Simulation summary

Crystal; Symmetry; Functional; Volume [Å³/atom]; measured
Mg(IO3)2 (magnesium iodate); P2_1; HSE06 hybrid DFT; 15; -
LiTi3P4; C2/m; r2SCAN meta-GGA; 16; -
ThSnTe; P4/nmm; r²SCAN+rVV10; 30; -
CaAlGe; P-6m2; r²SCAN+rVV10; 23; -
MgIrGa2; P4_2/mnm; DFT (PBE); 19; -
P8O17; Pm; r²SCAN+rVV10; 13; -
Sr5Ge3; I4/mcm; r2SCAN meta-GGA; 33; volume = 32.61 Å³/atom (298 K, diffraction)
CsSnBr3; P4/mbm; r2SCAN meta-GGA; 39; -
Rb2Hf3O7; P2/m; r²SCAN+rVV10; 17; -
Rb5W2ReO12; P21/m; r2SCAN meta-GGA; 23; -
HfMoZn; Imma; r2SCAN meta-GGA; 17; -
NaCu2VS4; P-42m; r2SCAN meta-GGA; 23; -
BiI3 (bismuth triiodide); Pnma; r²SCAN+D4; 44; BiI3 (R-3): volume = 42.23 Å³/atom (diffraction)
Ta2Co3Si; P6_3/mmc; r²SCAN+rVV10; 12; -
La2Ge5Si; Amm2; r²SCAN+rVV10; 21; -
SrCuSeF; P4/nmm; r2SCAN meta-GGA; 18; volume = 18.25 Å³/atom (diffraction)
ZrAgSn; P6_3mc; DFT (PBEsol); 20; -
KSrGeF7; C2; r2SCAN meta-GGA; 15; -
NaGeBr3; R3c; r²SCAN+rVV10; 30; -
CaBe2P2; P-3m1; r²SCAN+rVV10; 16; -
MgPtSi; Pnma; r2SCAN meta-GGA; 16; -
WTe2I; Pmmn; r²SCAN+rVV10; 30; -
Rb2PtCl4F2; I4/mmm; r²SCAN+rVV10; 24; -
RbLiS; P4/nmm; HSE06 hybrid DFT; 24; volume = 23.67 Å³/atom (diffraction)